Simulation summary

crystal & space group & system & functional & remark & result & experimental value \\
\hline
CdHfO$_3$ & R32 & R3-ordered, unlike-pair fraction 12% & HSE06 & - & calculated density 8.149 g cm⁻³; average nearest-neighbor distance 2.074 Å; a 5.587 Å; c lattice constant 30.66 Å & - \\
ordered Hg$_{0.5}$Zn$_{0.5}$Se & Cm & Cm-ordered, unlike-pair fraction 54% & PBEsol & - & calculated density 6.894 g cm⁻³; average nearest-neighbor distance 2.507 Å; a 14.42 Å; lattice parameter b 8.321 Å; c lattice constant 7.213 Å; cell angle beta (conventional cell) 109.3 ° & - \\
CoRh & P4/nmm & - & PBEsol & - & calculated density 11.17 g cm⁻³; average nearest-neighbor distance 2.492 Å; a 2.614 Å; c lattice constant 7.045 Å; mean distance between the rhodium site and the 12 closest atoms 2.616 Å & - \\
HfSe$_2$Sn$_2$Te$_6$Ti & P1 & - & r2SCAN+D3(BJ) & - & calculated density 6.411 g cm⁻³; average nearest-neighbor distance 2.727 Å; a 7.688 Å; lattice parameter b 7.695 Å; c lattice constant 7.799 Å; mean distance between the tin site and the 6 closest atoms 2.891 Å & - \\
TiCrIrZn & F-43m & -3% uniaxial strain along [001] & PBEsol & - & calculated density 10.86 g cm⁻³; average nearest-neighbor distance 2.610 Å; smallest first-neighbour distance of zinc 2.610 Å; largest Zn–ligand distance in the first coordination shell 2.610 Å; avg. transverse strain ε$_T$ 1.124 % & - \\
MgGeO3 & R3 & R3 order with 88% unlike pairs & HSE06 & - & calculated density 5.085 g cm⁻³; average nearest-neighbor distance 1.902 Å; a 4.976 Å; c lattice constant 26.49 Å & MgGeO3 (ilmenite, R-3): density 4.97 g/cm³ \\
Mg4BC & P-3m1 & P-3m1 order with 0% unlike pairs & r2SCAN & - & calculated density 2.226 g cm⁻³; average nearest-neighbor distance 2.398 Å; a 3.005 Å; c lattice constant 22.89 Å & - \\
AlNi$_6$Zr & P4/mmm & - & r2SCAN & - & calculated density 8.218 g cm⁻³; average nearest-neighbor distance 2.508 Å; a 5.123 Å; c lattice constant 3.621 Å; mean distance between the aluminum site and the 12 closest atoms 2.530 Å & - \\
Mo$_3$NbSe$_8$ & P$\bar{6}$m2 & - & r2SCAN+D3(BJ) & - & calculated density 6.739 g cm⁻³; average nearest-neighbor distance 2.544 Å; a 3.347 Å; c lattice constant 25.71 Å; mean distance between the niobium site and the 6 closest atoms 2.573 Å & - \\
C$_8$NbSi$_3$W$_4$ & P3m1 & - & r2SCAN & - & calculated density 8.675 g cm⁻³; average nearest-neighbor distance 1.958 Å; a 3.136 Å; c lattice constant 22.66 Å; mean distance between the niobium site and the 4 closest atoms 2.077 Å & - \\
Al$_2$AsInP$_2$ & Imm2 & - & HSE06 & - & calculated density 3.694 g cm⁻³; average nearest-neighbor distance 2.427 Å; a 4.005 Å; lattice parameter b 4.021 Å; c lattice constant 17.06 Å; mean distance between the arsenic site and the 4 closest atoms 2.520 Å & - \\
ErMgNi$_4$ & F$\bar{4}$3m & - & PBEsol & - & calculated density 8.690 g cm⁻³; average nearest-neighbor distance 2.561 Å; a 6.882 Å; mean distance between the erbium site and the 16 closest atoms 2.886 Å & a = 6.963 Å (powder X-ray diffraction) \\
Hf7W6O30 & P3 & - & r2SCAN & - & calculated density 7.972 g cm⁻³; average nearest-neighbor distance 1.936 Å; a 5.418 Å; c lattice constant 23.21 Å & - \\
S$_2$Sn$_3$Te$_4$ & P3m1 & - & r2SCAN+D3(BJ) & - & calculated density 5.884 g cm⁻³; average nearest-neighbor distance 2.808 Å; a 3.963 Å; c lattice constant 19.31 Å; mean radius of the first coordination shell around the tin site 2.800 Å & - \\
Ru$_5$SiSn$_2$ & I4/mmm & - & PBEsol & doubtful & calculated density 10.83 g cm⁻³; average nearest-neighbor distance 2.632 Å; a 4.250 Å; c lattice constant 13.09 Å; mean radius of the first coordination shell around the ruthenium site 2.773 Å & - \\
ordered WS$_{0.5}$Se$_{1.5}$ & Cm & - & r2SCAN+D3(BJ) & - & calculated density 8.848 g cm⁻³; average nearest-neighbor distance 2.467 Å; a 26.48 Å; lattice parameter b 3.266 Å; c lattice constant 5.653 Å; cell angle beta (conventional cell) 102.2 ° & - \\
Se$_4$WZn & Cc & - & PBEsol & - & calculated density 6.981 g cm⁻³; average nearest-neighbor distance 2.434 Å; a 10.86 Å; lattice parameter b 13.11 Å; c lattice constant 8.625 Å; cell angle beta (conventional cell) 118.9 ° & - \\
Al$_2$HfO$_6$Pb & Amm2 & - & HSE06 & - & calculated density 7.990 g cm⁻³; average nearest-neighbor distance 1.902 Å; a 3.371 Å; lattice parameter b 7.397 Å; c lattice constant 8.929 Å; mean distance between the hafnium site and the 8 closest atoms 2.240 Å & - \\
GeSSnTe & R3m & - & r2SCAN & - & calculated density 5.434 g cm⁻³; average nearest-neighbor distance 2.772 Å; a 4.136 Å; c lattice constant 43.45 Å; mean distance between the germanium site and the 6 closest atoms 2.998 Å & - \\
ordered WGe$_{0.5}$Sn$_{1.5}$ & Cm & - & r2SCAN & - & calculated density 11.95 g cm⁻³; average nearest-neighbor distance 2.787 Å; a 9.585 Å; lattice parameter b 3.514 Å; c lattice constant 7.063 Å; cell angle beta (conventional cell) 111.5 ° & - \\
Fe4Ir2GaSi & P-4m2 & - & r2SCAN & - & calculated density 11.64 g cm⁻³; average nearest-neighbor distance 2.520 Å; a 4.137 Å; c lattice constant 5.882 Å; mean distance between the silicon site and the 8 closest atoms 2.512 Å & - \\
LaLuSi$_2$ & Amm2 & - & r2SCAN & - & calculated density 6.659 g cm⁻³; average nearest-neighbor distance 2.750 Å; a 3.878 Å; lattice parameter b 4.382 Å; c lattice constant 10.86 Å; mean distance between the lanthanum site and the 7 closest atoms 3.100 Å & - \\
Al$_4$AsNP$_2$ & P3m1 & - & r2SCAN & - & calculated density 2.934 g cm⁻³; average nearest-neighbor distance 2.201 Å; a 3.723 Å; c lattice constant 24.40 Å; mean radius of the first coordination shell around the aluminum site 2.280 Å & - \\
GaSb & Cmcm & - & PBEsol & - & calculated density 6.980 g cm⁻³; average nearest-neighbor distance 2.823 Å; a 5.619 Å; lattice parameter b 6.225 Å; c lattice constant 5.209 Å; minimum Ga–neighbor distance d$_{min}$ 2.823 Å & GaSb (cubic, F-43m): density 5.61 g/cm³ \\